Task: estimate the r2SCAN result for Tl2TcCl6 (Fm-3m).
Answer: calculated band gap 1.87 eV

Q: What does r2SCAN+rVV10 give for NbVO5 (Pnma)?
A: The calculated band gap is 2.33 eV.

Task: estimate the r2SCAN+rVV10 result for BaAu2SnS4 (C2221).
Answer: calculated band gap 0.97 eV

Q: What does HSE06 give for BiAsS3 (Pnma)?
A: The calculated band gap is 1.18 eV.

Task: estimate the HSE06+D3 result for Sb2O3 (Pccn).
Answer: calculated band gap 2.72 eV
As measured, Sb2O3 (Pccn) has an optical gap of 3.3 eV (orthorhombic).

Task: estimate the DD-r2SCANH result for ErYAl2O6 (Pmc21) (remark: 4f levels left out).
Answer: calculated band gap 8.83 eV

Q: What does HSE06 give for Zn2SnO4 (Pnma)?
A: The calculated band gap is 2.91 eV.

Q: What does r2SCAN give for CsCl-type ZrRu?
A: The calculated band gap is 0.00 eV.

Q: What does r2SCAN give for Ba2Zr7O16 (R-3)?
A: The calculated band gap is 4.35 eV.

Task: estimate the r2SCAN+rVV10 result for SrZn2P2 (P-3m1).
Answer: calculated band gap 1.06 eV
Experimentally, SrZn2P2 (P-3m1) has a band gap of 1.7 eV (powder, diffuse reflectance).

Q: What does DD-RSH-CAM with spin-orbit coupling give for Cu2ZnSiS4 (Pmn21)?
A: The calculated band gap is 3.33 eV.
In the lab, Cu2ZnSiS4 (Pmn21) shows a band gap of 3.1 eV (wurtz-stannite, indirect, E parallel to c, extrapolated to 0 K).

Q: What does HSE06 give for Ag2CdSiS4 (I-4)?
A: The calculated band gap is 2.38 eV.
Experimentally, Ag2CdSiS4 (Pmn21) has a band gap of 2.56 eV (powder, diffuse reflectance).

Q: What does HSE06 give for Ba5Sb2O2 (Cc)?
A: The calculated band gap is 1.61 eV.

Q: What does r2SCANh give for HgTeO3 (P-1)?
A: The calculated band gap is 3.43 eV.

Q: What does HSE06 give for Cd2GeO4 (P4322)?
A: The calculated band gap is 2.30 eV.
In the lab, Cd2GeO4 (Pnma) shows a band gap of 3.15 eV (powder, photoelectrolysis spectra).

Q: What does HSE06 give for Zn2SiSe4 (I-42m)?
A: The calculated band gap is 3.04 eV.

Task: estimate the HSE06 result for Cu2CdGeTe4 (I-42m).
Answer: calculated band gap 0.75 eV

Q: What does r2SCAN give for NaTl-type LiGa?
A: The calculated band gap is 0.00 eV.

Q: What does HSE06 give for MgInBr3 (P63/mmc)?
A: The calculated band gap is 4.14 eV.

Q: What does PBEsol give for In3Te2Se2 (C2/m)?
A: The calculated band gap is 0.00 eV.

Task: estimate the DD-r2SCANH with spin-orbit coupling result for Li3SbO4 (P2/c).
Answer: calculated band gap 6.85 eV

Task: estimate the HSE06 result for La2SnTe (R-3m).
Answer: calculated band gap 0.00 eV

Q: What does G0W0 with spin-orbit coupling give for SnSi2O6 (C2/c)?
A: The calculated band gap is 6.68 eV.

Task: estimate the r2SCAN+rVV10 result for Mg3SeS2 (Immm).
Answer: calculated band gap 2.96 eV